DFT results

1. orthorhombic MgSnN$_{2}$ [Pna2$_{1}$, #33]: DFT-PBEsol V/N 14 Å³ per atom
2. monoclinic Ti$_{6}$CoNi$_{5}$ [C2/m, #12]: DFT-PBEsol V/N 13 Å³ per atom
3. orthorhombic Cs$_{2}$PdTe$_{2}$ [Pbam, #55]: r2SCAN+D3(BJ) V/N 37 Å³ per atom
4. KYSiSe4 [P21]: hybrid DFT (HSE06) V/N 29 Å³ per atom
5. rhombohedral Ta$_{4}$Mo$_{3}$ [R3m, #160]: DFT-PBEsol V/N 17 Å³ per atom
6. monoclinic TaNbN [P2$_{1}$/m, #11]: vdW-DF3-opt1 V/N 13 Å³ per atom
7. monoclinic Li$_{3}$Nb$_{2}$VCo$_{3}$Al$_{3}$ [Cc, #9]: DFT (r2SCAN) V/N 13 Å³ per atom
8. rhombohedral TiSnPtS$_{6}$ [R3, #146]: DFT (LDA) V/N 19 Å³ per atom
9. Pd8Al [I4/mmm]: DFT-PBEsol V/N 14 Å³ per atom
10. InAl8 [I4/mmm]: DFT-PBEsol V/N 17 Å³ per atom
11. tetragonal ordered Cd$_{0.8}$Zn$_{0.2}$S [I$\bar{4}$, #82]: PET-OMat-S (machine-learned potential) V/N 25 Å³ per atom
12. LaYCoIn [Cmc21]: DFT-PBEsol V/N 24 Å³ per atom
13. tetragonal AgAlTe$_{2}$ [I$\bar{4}$2d, #122]: DFT (LDA) V/N 29 Å³ per atom; vs experimental value: volume = 29.31 Å³/atom (diffraction)
14. monoclinic Nb$_{10}$CuRh [C2/m, #12]: DFT-PBEsol V/N 17 Å³ per atom
15. tetragonal SrCuRhSb$_{2}$ [P4/nmm, #129]: WC V/N 22 Å³ per atom
16. tetragonal TaMo$_{2}$MnRu$_{2}$ [I4/mmm, #139]: DFT (r2SCAN) V/N 15 Å³ per atom